Within RPBE, bcc iron is found to have a D(E) averaged from about 0.2 eV below to about 0.2 eV above E_F of 0.950 states/eV per atom, a ⟨v_F⟩ of 3.868 10⁵ m/s, an electron spin polarization in an energy window around E_F of 41.50 % and a maximum site-projected spin moment of 2.247 μB. Measurements on it find an ordered moment of 2.2 μB (for Fe, neutron scattering). Within PET-OMat-S (machine-learned potential), an isolated sheet of SnTe4Zr (space group P2/m) (1 layer) (remark: doubtful: it includes the strain energy of another functional's geometry) is found to have a ΔH_f of -0.47 eV/atom. Within PBEsol, a (001)-oriented germanium oxide surface (space group I41/amd) (11.4 Å film) is found to have a vacuum work function of 6.66 eV. In the lab, GeO2 (rutile, P42/mnm) shows a work function of 5.5 eV. Within r²SCAN, the (001) surface of Mg6SiGe2 (space group Immm) (13.5 Å film) is found to have a CBM depth below vacuum of 3.41 eV. Within r2SCAN+D4, SrAlSi (space group P-6m2) is found to have a D(E) averaged from about 0.2 eV below to about 0.2 eV above E_F of 0.387 states/eV per atom and a ⟨v_F⟩ of 6.010 10⁵ m/s. Palladium replacing copper in AlCu (space group P63/mmc) (1 in 18) was studied in PBEsol, where its substitution energy equals -1.55 eV. a (11-20)-oriented AlIn2NP2 surface (space group P3m1) (7.7 Å film) was studied in HSE06, where its E_vac − E_VBM equals 5.77 eV. a (010)-oriented HfSiTa surface (space group Amm2) (5.3 Å film) was studied in PET-MAD-S 1.6 (machine-learned potential), where its E_surf equals 2.27 J/m^2.